| Formula | Symmetry | Case | Theory | Remark | Result | experimental value |
|---|---|---|---|---|---|---|
| Au2Ti | P6/mmm | - | GGA-PBEsol | - | formation energy -0.35 eV/atom | - |
| C2N2 | Pbca | at 0.5 GPa | DFT-LDA | doubtful: the cell may not be fully relaxed | hole mass (harmonic mean over directions) 3.323 m_e | - |
| Cd5Y4La | P4/mmm | - | r2SCAN meta-GGA | - | formation energy -0.41 eV/atom | - |
| MoZnN2 | P63mc | - | DFT-LDA | - | density of states within about 0.2 eV of the Fermi level 0.029 states/eV per atom | - |
| LiSbSe2 | R-3m | - | DFT-LDA | - | elastic Debye temperature 279.6 K | - |
| C11H24Cl6Al2Te2 | P-1 | - | HSE06+D3 | - | volume 13.4 Å³/atom | - |
| Cd3In4 | R-3m | - | PET-OMAD-S (machine-learned potential) | doubtful: it relaxed to a cell whose proportions differ from the given one's by over 8% | volume 24.0 Å³/atom | - |
| BiCa2I | R-3m | - | MACE-MPA-0 (machine-learned potential) | - | elastic constant C44 9.48 GPa; Poisson's ratio (Hill average) 0.316; longitudinal speed of sound in a polycrystal 2.810 km/s; transverse speed of sound in a polycrystal 1.457 km/s; elastic Debye temperature 145.3 K | - |
| CdPbSn2S4 | Cmmm | - | GGA-PBEsol | - | formation energy -0.50 eV/atom | - |
| ZnAu3V2 | P4/mmm | - | PET-OMat-S (machine-learned potential) | not the ground state | formation energy -0.04 eV/atom | - |
| BaGe6 | Cmcm | - | r2SCAN meta-GGA | - | volume 24.0 Å³/atom | volume = 22.73 Å³/atom (293 K, diffraction) |
| NiPt2Ta | I-4m2 | - | EAM (force field) | - | volume 14.5 Å³/atom | - |
| Ru2InYO7 | Imma | - | SevenNet-l3i5 (machine-learned potential) | not the ground state | formation energy -1.66 eV/atom | - |
| Mn2TmGe2 | I4/mmm | biaxial ε∥ = -3%, (110) plane | GGA-PBEsol | - | net magnetic moment 1.03 μB/atom | - |
| magnesium telluride (MgTe) | P-3m1 | - | PET-OMat-S+D3(BJ) (machine-learned potential) | - | volume 31.8 Å³/atom | MgTe (P63mc): volume = 33.00 Å³/atom (diffraction) |
| ordered Cd0.2Zn0.8O | Immm | - | BEEF-vdW | doubtful: it includes the strain energy of another functional's geometry | formation energy -1.23 eV/atom | - |